DFT results

formula  symmetry  system  method  remark  result  observed
Li2SrGeS4  #121  biaxially strained by +1.6% in the (001) plane, cell otherwise fixed  GLLB-SC  -  m_e* 0.49 m_0  -
Al5Ga3Te4Se4  -  two-dimensional structure  PBE+D3  doubtful  electron affinity χ 3.81 eV  -
SnIn2Te4  #166  -  r2SCAN+rVV10  doubtful: it includes the strain energy of another functional's geometry  formation energy per atom -0.34 eV/atom  -
Ti4AlN3  #194  -2.4% axial strain in the [11-20] direction  GFN1-xTB (tight binding)  -  elastic strain energy 4.861 meV/atom; stress along the uniaxial loading direction (positive for tension) -6.559 GPa  -
SnCdSTe  #160  -  PET-OMat-S (machine-learned potential)  -  formation energy per atom -0.35 eV/atom  -
yttrium scandate  #10  -  SevenNet-0 (machine-learned potential)  -  volume per atom 12.7 Å³ per atom  -
CsTlP2S6  #44  -  GGA-PBEsol  -  volume per atom 26.8 Å³ per atom  -
ZrSSe  -  two-dimensional structure, strained +2% along both in-plane axes  GGA-PBEsol  -  lowest optical phonon frequency at Γ (imaginary shown as negative) 114.4 cm-1  -
BiSc2F9  #65  -  PET-MAD-S 1.6 (machine-learned potential)  -  polycrystalline shear modulus in the Voigt-Reuss-Hill approximation 31.69 GPa; aggregate Young's modulus Y (VRH) 84.09 GPa; polycrystalline Poisson's ratio ν (Hill average) 0.327; polycrystalline longitudinal sound velocity 5.961 km/s; v_t (polycrystal) 3.023 km/s; θ_D^el 379.7 K  -
TiVCo2Si2  #26  +2.4% axial strain in the [001] direction  GGA-PBE  -  lattice parameter a 3.596 Å; unit-cell parameter b 6.846 Å; c-axis length 6.168 Å; crystal density 5.969 g/cm3; mean nearest-neighbour (NN) spacing 2.359 Å; minimum first-shell coordination distance d_min of Co 2.240 Å  -
GdScFe4  F-43m  -  GGA-PBE  not the ground state  D(E) averaged from about 0.2 eV below to about 0.2 eV above E_F 0.984 states/eV per atom; spin polarization near E_F -4.66 %; maximum local spin moment 6.758 Bohr magnetons  -
PbSi3C2Ge2  P3m1  at 6 GPa  rev-vdW-DF2  -  volume change -6.281 %  -
tellurium  #221  -  GGA-PBE  -  volume per atom 33.4 Å³ per atom  Te (P3121): volume 33.94 Å³/atom (diffraction)
HfZrTi2O8  #3  +1.5% axial strain in the [010] direction  PET-OMat-S (machine-learned potential)  -  volume per atom 11.7 Å³ per atom  -
TiTa  #65  (010) plane strained biaxially by +0.5%  LDA  doubtful: it includes the strain energy of another functional's geometry  elastic strain energy 5.411 meV/atom  -
Ga2Sb2SeSTe4  Imm2  -  GGA-PBE  doubtful  D(E) averaged from about 0.2 eV below to about 0.2 eV above E_F 0.350 states/eV per atom  -